{"compound": "Cs2AgInCl6 double perovskite", "system": "Ga incorporated on the In sublattice, 1 in every 4 substituted", "method": "PBEsol", "calculated maximum gap around the Fermi energy [eV]": 0.694, "calculated HOMO-LUMO energy gap ΔEHL [eV]": 0.694}
{"compound": "SrHfO3", "space_group": "Pnma", "system": "neutral Hf vacancy, 40-atom cell", "measured": "SrHfO3 (Pnma): band gap = 6.1 eV (film, spectroscopic ellipsometry)", "method": "HSE06", "calculated maximum gap around the Fermi energy [eV]": 3.700, "calculated HOMO-LUMO energy gap ΔEHL [eV]": 0.687, "total spin moment ms of the cell [μ_B]": 4, "maximum atom-resolved spin moment [μ_B]": 0.728}
{"compound": "orthorhombic Ge2N2O", "space_group": "Cmc2_1, No. 36", "system": "neutral vacancy on the O sublattice, 30-atom supercell", "method": "PBE", "calculated maximum gap around the Fermi energy [eV]": 2.355, "calculated HOMO-LUMO energy gap ΔEHL [eV]": 2.355}
{"compound": "cubic Si5C3", "space_group": "P-43m, No. 215", "system": "neutral Si self-interstitial, 32-atom supercell", "method": "HSE06", "calculated maximum gap around the Fermi energy [eV]": 0.312, "calculated HOMO-LUMO energy gap ΔEHL [eV]": 0.312}
{"compound": "trigonal ordered MoSe1.5Te0.5", "space_group": "P3m1, No. 156", "system": "neutral F interstitial defect, 24-atom supercell", "measured": "MoSe1.5Te0.5 (alloy, P63/mmc): optical gap = 1.42 eV (1 layer, photoluminescence peak)", "method": "HSE06", "remark": "doubtful", "calculated maximum gap around the Fermi energy [eV]": 0.359}
{"compound": "trigonal In3GaAl2N6", "space_group": "P3m1, No. 156", "system": "Sc incorporated on the In sublattice (site 3 of 3), 1 in every 9 substituted", "method": "r2SCAN", "calculated maximum gap around the Fermi energy [eV]": 0.782, "calculated HOMO-LUMO energy gap ΔEHL [eV]": 0.782}
{"compound": "cubic SrTiO3", "space_group": "Pm-3m", "system": "Zr substituting for Ti, 1 in 8", "measured": "undoped SrTiO3 (cubic perovskite, Pm-3m): band gap = 3.2 eV", "method": "PBE", "calculated maximum gap around the Fermi energy [eV]": 1.885, "calculated HOMO-LUMO energy gap ΔEHL [eV]": 1.885}
{"compound": "ZrS2", "system": "neutral vacancy on the S sublattice in a sheet, 36-atom supercell", "method": "HSE06", "remark": "doubtful: the k-mesh, or the interpolation on it, may be too coarse", "calculated maximum gap around the Fermi energy [eV]": 1.874, "calculated HOMO-LUMO energy gap ΔEHL [eV]": 0.179, "total spin moment ms of the cell [μ_B]": 0.000, "maximum atom-resolved spin moment [μ_B]": 0.000}